According to PBEsol, tetragonal Mn1 S1 in No. 136 (P = 10 GPa) has an average volume per atom of 15.8 Å³ per atom. As measured, Mn1 S1 (F-43m) at ambient pressure has a volume of 21.95 Å³/atom (diffraction). At the r2SCAN+D3(BJ) level, monoclinic C6H4ClNO in No. 4 (P = 0.5 GPa) (remark: doubtful) shows an electron band mass of 5.39 m₀.